With AFQMC on cohesion (with the RPA's size correction), we obtain for LiAlGeS4 (space group I-4, No. 82) a cohesive energy by AFQMC of 4.09 eV per atom and a share of the cohesive energy that comes from correlation of 37 %.
With r2SCAN, we obtain for TbCoGa (space group Pnma, No. 62) (remark: 4f moments left out) a largest atomic moment of 1.05 μB, a magnetisation of 0.00 T, a size of the spin polarisation at Fermi level of 0.00 % and a lead of parallel spins over the best other order of -30 meV per magnetic atom.
Experiment gives KMgPH2O5 (Pmn21) a volume of 10.95 Å³/atom (224 K, diffraction). Calculations on KMgPO4·H2O (space group Pc, No. 7) with r²SCAN+rVV10 yield a volume of 10.7 Å³ per atom.
Calculations on beta-molybdenum disilicide with r2SCAN yield a magnetic moment of 0.00 μB per atom.
With r²SCAN+U, we obtain for ZnW2O6 (space group Pmn2_1, No. 31) a formation energy of -1.94 eV per atom.
With r2SCAN, we obtain for Sc2Ni3Ge5 (space group Cmc2_1, No. 36) a calculated band gap of 0.00 eV.
With HSE06, we obtain for β-copper tetraborate a volume of 7.4 Å³ per atom.
Calculations on Mn2ZnC (space group P63/mmc) with r2SCAN yield a volume of 11.4 Å³ per atom.
With r2SCAN, we obtain for GdZnGa (space group P63/mmc) a largest atomic moment of 7.20 μB, a magnetisation of 1.41 T, a size of the spin polarisation at Fermi level of 1 % and a lead of parallel spins over the best other order of 11 meV per magnetic atom.
With r²SCAN+U, we obtain for cubic perovskite LaCuO3 a magnetic moment of 0.00 μB per atom.
With r2SCAN, we obtain for Cd2Ge2As3P (space group C2, No. 5) a shear modulus of 33 GPa and a Young's modulus of 84 GPa.
Calculations on chalcopyrite magnesium silicon arsenide (space group I-42d, No. 122) with AFQMC on cohesion (with the RPA's size correction) yield a cohesive energy by AFQMC of 3.46 eV per atom and a share of the cohesive energy that comes from correlation of 45.7 %.